DFT results

Within LDA, GaAl2N3 (Cm) (-0.75% (010) biaxial strain) is found to have a harmonic mean of the directional hole effective masses of 0.649 m_0.
BaSrZr2O6 (P4/mmm) was studied in PET-OMAD-S (machine-learned potential), where its bulk modulus B equals 155 GPa.
Within PBEsol, Pt2ZnAg (P4/mmm) is found to have a DOS within ~0.2 eV of E_F of 0.506 states/eV per atom, a VRH shear modulus G of 61.62 GPa, an E_VRH of 167.4 GPa, an elastic stiffness c11 of 251.4 GPa, an elastic stiffness c12 of 172.6 GPa and an elastic stiffness c13 of 172.2 GPa.
Within PBE, Ge3ZrO8 (Amm2) (constrained to the Hf3ZrO8 lattice) is found to have a mean nearest-neighbour (NN) spacing of 1.936 Å and a mean bond length between the Ge site and its 4 nearest neighbours of 1.952 Å.
Within PBE, ordered Zr0.4Ti0.6N (R-3m) (+1% uniaxial deformation along [1-100]) is found to have a cell volume per atom of 10.7 A^3/atom.
MgScS2I (I-4m2) (-0.75% biaxial strain in the (001) plane) was studied in PET-MAD-S 1.6 (machine-learned potential), where its cell volume per atom equals 26.6 A^3/atom.
Experiment gives PbTiO3 (P4mm) a Young's modulus of 81 GPa (298 K). Experiment gives PbTiO3 (phase not stated) a Poisson's ratio of 0.2 (approximate, ceramic with PbTiO3 main phase). Within PBE+U, cubic PbTiO3 (Pm-3m) (started as Pmmm) is found to have a VRH shear modulus G of 96.25 GPa, an E_VRH of 244.6 GPa, a Voigt-Reuss-Hill Poisson ratio ν_VRH of 0.271, a longitudinal sound velocity v_l (polycrystalline) of 6.205 km/s and a transverse acoustic velocity v_T in polycrystalline form of 3.478 km/s.
TaNb2N3 (P-6m2) (-3% (0001) biaxial strain) was studied in r2SCAN, where its out-of-plane strain normal to (0001) equals 1.137 %.
Within PBEsol, TlTiOSe (Pmm2) is found to have a magnetic moment per atom of 0.06 Bohr magnetons per atom.
Within PBE+U, Na6Cr7O14 (R-3) is found to have an a-axis lattice constant of 7.993 Å and a c-axis lattice parameter of 16.23 Å.
Pb2ZnO3 (C2/m) was studied in PBEsol, where its ε(0) equals 13.9.
Within PBEsol, VW3 (Cmmm) is found to have a maximum first-shell bond length around tungsten of 3.153 Å.
Within LDA, SbNbTe4 (Cmmm) is found to have a cell volume per atom of 31.8 A^3/atom.
NaInO2 (sodium indate) (R-3m) was studied in PBE, where its mean high-frequency relative permittivity equals 3.943 and its orientationally averaged refractive index in the long-wavelength limit equals 1.986.
Within CHGNet 0.3.0 (machine-learned potential), CsCl-type ScRu (+1.5% (001) biaxial strain) is found to have a strain-induced change in total energy of 2.955 meV per atom and a half-trace of the in-plane stress tensor (compression negative) of 1.901 GPa.
In experiments on GaN (zincblende, F-43m) at ambient pressure, the band gap is 3.3 eV (0 K, direct). zinc-blende gallium mononitride (at p = 6 GPa) was studied in HSE06@PBE, where its calculated band gap equals 3.26 eV.
In the lab, HfS2 (P-3m1) shows a highest zone-centre phonon of 336 cm⁻¹ (single crystal, Raman scattering). HfS2 (hafnium(IV) sulfide) (Fd-3m) was studied in PBE (remark: without LO-TO splitting), where its maximum zone-center phonon frequency (no LO-TO splitting) equals 324 1/cm.
Within PBE+SOC, cubic CsPbBr3 (Pm-3m) (+1.5% shear strain between [001] and [110]) is found to have an effective mass of electrons of 0.12 m_0.
InAl2Sb3 (Imm2) was studied in PBE, where its cell volume per atom equals 31.9 A^3/atom.
Within PBE, ScAlBN3 (P3m1) (remark: doubtful: it includes the strain energy of another functional's geometry) is found to have a formation enthalpy of -1.11 eV per atom.
Within PBE, Mg2CaHgS4 (R3m) is found to have an effective mass of electrons of 0.42 m_0.
antifluorite K2Se (Fm-3m) (+3% biaxial strain in the (001) plane, other dimensions held) was studied in GW (G₀W₀@PBE), where its calculated minimum direct band gap equals 3.736 eV.
CaMgNH (I41md) (+1.5% biaxial strain in the (100) plane, other dimensions held) was studied in PBE, where its mean nearest-neighbour (NN) spacing equals 2.232 Å, its minimum first-shell distance around Ca equals 2.323 Å and its maximum first-shell bond length around calcium equals 2.733 Å.
Within MACE-MPA-0 (machine-learned potential), Th2FeN3 (Immm) is found to have a cell volume per atom of 14.3 A^3/atom.
Within r2SCAN, La2YScO6 (Amm2) (at p = 5 GPa) is found to have an effective mass of electrons of 1.04 m_0.
GaAl2Sb3 (P3m1) (at p = 3 GPa) was studied in PET-OMat-S (machine-learned potential), where its lowest optical phonon frequency at Γ (imaginary shown as negative) equals 39.90 1/cm.
Au2AgSn (P-6m2) was studied in SevenNet-l3i5 (machine-learned potential) (remark: without LO-TO splitting), where its maximum zone-center phonon frequency (no LO-TO splitting) equals 144 1/cm.
Experiment gives HfO2 (phase not stated) a density of 10.2 g/cm³. ferroelectric orthorhombic hafnium(IV) oxide was studied in PBEsol, where its a-axis lattice constant equals 5.231 Å, its unit-cell parameter b equals 5.026 Å, its c-axis lattice parameter equals 5.046 Å, its mass density equals 10.54 g/cm3, its mean nearest-neighbour (NN) spacing equals 2.068 Å and its minimum first-shell distance around O equals 2.040 Å.
rhombohedral Sb (R-3m) (+0.5% uniaxial strain along [11-20]) was studied in PBE, where its strain-induced change in total energy equals 0.155 meV per atom and its tension-positive uniaxial stress equals 0.303 GPa.
Within r2SCAN, BaSrNbZrO6 (Pmmm) is found to have a mass density of 5.980 g/cm3, a mean nearest-neighbour (NN) spacing of 2.210 Å, an a-axis lattice constant of 4.123 Å, a unit-cell parameter b of 5.830 Å, a c-axis lattice parameter of 5.835 Å and a mean bond length between the Zr site and its 6 nearest neighbours of 2.089 Å.
Within r2SCAN, RuCoNi2Al4 (Pmmm) (remark: doubtful: it includes the strain energy of another functional's geometry) is found to have a formation enthalpy of -0.69 eV per atom.
Within r2SCAN, HfVN2 (P4/mmm) is found to have a magnetic moment per atom of 0.53 Bohr magnetons per atom.